Q: What does r2SCAN give for Cd$_{2}$MgS$_{3}$ (P-3m1, trigonal)?
A: The calculated band gap is 1.42 eV.

Task: estimate the sX-LDA result for BiRhHf (F-43m, cubic).
Answer: calculated band gap 0.57 eV

Task: estimate the HSE06 result for MgBa$_{3}$Te$_{4}$ (Pm-3m, cubic).
Answer: calculated band gap 0.37 eV

Q: What does PBEsol give for RhCoNb$_{10}$ (C2/m, monoclinic)?
A: The calculated band gap is 0.00 eV.

Task: estimate the WC result for CuAu-I-type platinum manganese.
Answer: calculated band gap 0.00 eV
As measured, it has a band gap of 0 eV (metallic, no gap).

Q: What does HSE06 give for RbLi2YCl6 (R-3) (+1.8% shear strain between [0001] and [1-100])?
A: The calculated band gap is 6.75 eV.

Task: estimate the DSH result for magnesium boron nitride (Mg$_{3}$BN$_{3}$) (P6$_{3}$/m, hexagonal) (at 3 GPa).
Answer: calculated band gap 3.76 eV

Task: estimate the r²SCAN-L result for SiS2 (P3221) (at 4.5 GPa).
Answer: calculated band gap 2.33 eV

Task: estimate the HISS result for TlRb$_{4}$F$_{5}$ (I4, tetragonal).
Answer: calculated band gap 6.22 eV

Task: estimate the SCAN+rVV10 result for HgMgO$_{2}$ (R-3m, rhombohedral) (ε = +2% along [1-100], all other strain components zero).
Answer: calculated band gap 2.21 eV

Task: estimate the HSE06 result for MoZr$_{2}$Ta$_{2}$P$_{5}$ (P-6m2, hexagonal).
Answer: calculated band gap 0.00 eV

Q: What does HSE06 give for InVO4 (F-43m)?
A: The calculated band gap is 5.48 eV.